First-principles data

Q: What does PET-OMat-S (machine-learned potential) give for layered LiNiO2 (R-3m) (+0.75% biaxial strain in the (0001) plane)?
A: The volume is 8.8 A^3/atom.

When Nb3Sn (Pm-3n) is measured, the band gap is 0 eV (A15, a metal, no gap).
Q: What does TPSS give for A15 niobium-tin (Pm-3n)?
A: The calculated energy band gap is 0.00 eV.

Task: estimate the revPBE result for ZnAl2O4 spinel (Fd-3m) (-1.5% biaxial strain in the (001) plane).
Answer: calculated smallest valence-to-conduction band gap at the same k-point 3.993 eV

Task: estimate the DFT (PBE) result for GeSc2Se2Te2 (I-4m2).
Answer: volume 26.7 A^3/atom

Task: estimate the DFT-LDA result for Zn8SnSiGe2 (I4/mmm).
Answer: min. optical phonon freq. at Γ (imag. as negative) -37.62 1/cm

Q: What does r2SCAN meta-GGA give for a free-standing 2D crystal of ordered InSe0.5S0.5?
A: The calculated energy band gap is 2.06 eV.

Experiment gives VPt2 (Immm) a volume of 14.39 Å³/atom (diffraction).
Q: What does PET-OMat-S (machine-learned potential) give for MoPt2-type VPt2 (Immm)?
A: The volume is 14.7 A^3/atom.

Task: estimate the vdW-DF-cx result for ordered Hf0.25Zr0.75O2 (Pmm2).
Answer: me* 0.82 m_e

Task: estimate the DFT-LDA result for barium titanium tin oxide (Ba2TiSnO6) (P4mm).
Answer: density ρ 6.786 g/cm³, nearest-neighbor distance averaged over all atoms 2.121 Å, cell parameter a 5.673 Å, unit-cell edge length c 4.085 Å and mean distance between the barium site and the 8 closest atoms 2.833 Å

Task: estimate the DFT-LDA result for titanium molybdenum platinum sulfide (TiMo2PtS8) (P3m1) (remark: doubtful).
Answer: average DOS within approximately ±0.4 eV of the Fermi level 0.326 states/eV per atom

Q: What does DFT-LDA give for ordered Zr0.5Ti0.5Ge (Amm2) (ε_biax = +1% in the (001) plane)?
A: The distance from Zr to its farthest first-shell neighbor is 3.168 Å and the εzz (z normal to the (001) plane) is -1.296 %.

Q: What does DFT (PBE) give for intermetallic Au3Cu3Sn2 (Amm2)?
A: The average DOS within approximately ±0.2 eV of the Fermi level is 0.258 states/eV per atom.

Q: What does DFT-LDA give for MgGeO2 (Cm)?
A: The harmonic average of the effective mass of holes over crystal directions is 1.812 m_e.

Q: What does BLYP give for HfGeSi2O8 (I-4m2) (ε_biax = +0.8% in the (001) plane)?
A: The calculated smallest valence-to-conduction band gap at the same k-point is 0.980 eV.

Q: What does optB88-vdW give for Ti2PbCN2 (P3m1)?
A: The volume is 12.7 A^3/atom.

Task: estimate the rev-vdW-DF2 result for tin zinc sulfide (SnZnS2) (R3m) (ε_biax = -2.4% in the (0001) plane).
Answer: cell parameter a 3.742 Å, density ρ 4.314 g/cm³, nearest-neighbor distance averaged over all atoms 2.416 Å, shortest center-to-vertex distance in the S coordination polyhedron 2.237 Å and distance from S to its farthest first-shell neighbor 2.595 Å

Task: estimate the MACE-MPA-0 (machine-learned potential) result for indium aluminum oxide (InAlO3) (Imma).
Answer: E_form -2.36 eV atom⁻¹

Measurements on MnTe (P63/mmc) find an ordered moment of 4.62 μB (for Mn, at 2 K, by neutron diffraction, on a single crystal).
Q: What does DFT (PBE) give for manganese telluride (P63/mmc) (P = 4 GPa)?
A: The average vF is 3.157 10⁵ m/s and the highest spin moment of any atom is 3.659 μB.

Task: estimate the WC result for TiO2 (P3121) (+1% uniaxial strain along [0001]).
Answer: total energy per atom referenced to zero strain 0.260 meV per atom and longitudinal stress in uniaxial tension (+) or compression (−) 0.507 GPa

Q: What does DFT (PBE) give for a free-standing 2D crystal of ordered SbTa0.5Nb0.5S4 (+1% in-plane biaxial strain)?
A: The work function Φ is 5.57 eV.

Task: estimate the r2SCAN meta-GGA result for hafnium diselenide (Pa-3) (P = 2 GPa) (remark: doubtful: it includes the strain energy of another functional's geometry).
Answer: enthalpy relative to the 1T phase 287.3 meV per atom

Task: estimate the PW91 result for a sheet of TiSSe.
Answer: calculated smallest valence-to-conduction band gap at the same k-point 0.953 eV

Q: What does DFT (PBE) give for gallium aluminum nitride (Ga2AlN3) (C2/m)?
A: The E_form is -0.35 eV atom⁻¹.

Task: estimate the DFT (PBEsol) result for Cd7HgSe8 (Cm).
Answer: mean distance between the selenium site and the 4 closest atoms 2.641 Å

Task: estimate the DFT (PBE) result for lanthanum manganese aluminum oxide (La2MnAlO6) (P4/mmm) (P = 5 GPa) (remark: doubtful).
Answer: spin polarization near EF -36.97 % and highest spin moment of any atom 3.158 μB

Task: estimate the DFT (PBE) result for Ga5Al3N8 (Cm) (-2% uniaxial strain along [001]).
Answer: calculated energy band gap 2.69 eV

Q: What does DFT (PBE) give for BAl2NP2 (P3m1) (remark: without LO-TO splitting)?
A: The highest Γ-point phonon frequency is 859 1/cm.

Task: estimate the MACE-MPA-0 (machine-learned potential) result for molybdenum iron gallium carbide (Mo3Fe3Ga2C2) (P-4m2).
Answer: incompressibility 230 GPa

Task: estimate the DFT (PBEsol) result for intermetallic Ta2NbWAl12 (Pmmm) (P = 20 GPa).
Answer: volume 13.8 A^3/atom

Task: estimate the DFT (PBEsol) result for titanium orthosilicate (F-43m).
Answer: E_form -2.95 eV atom⁻¹

Task: estimate the DFT (PBEsol) result for HfZrTi2O8 (Pm).
Answer: volume 18.7 A^3/atom

Q: What does AM05 give for HgV2P4O14 (P-1) (-3% biaxial strain in the (010) plane, other dimensions held)?
A: The highest spin moment of any atom is 1.467 μB, the total energy per atom referenced to zero strain is 12.05 meV per atom and the mean in-plane normal stress in the tension-positive convention is -5.711 GPa.